Computed values

Formula & Symmetry & System & Functional & Result & experiment \\
\hline
BaB$_{6}$ & Pm-3m, cubic & - & r²SCAN & cell volume per atom 11.1 Å3/atom & volume = 11.11 Å³/atom (diffraction) \\
LiTlGe & F-43m, cubic & - & LDA & K$_{0}$ 46 GPa & - \\
nickeline (NiAs) & - & ε$_{biax}$ = +1% in the (11-20) plane & PET-OMat-S (machine-learned potential) & cell volume per atom 14.5 Å3/atom & unstrained NiAs (P63/mmc): volume = 14.07 Å³/atom (diffraction) \\
YGaN$_{2}$ & P3m1, trigonal & - & PET-OMAD-S (machine-learned potential) & cell volume per atom 14.6 Å3/atom & - \\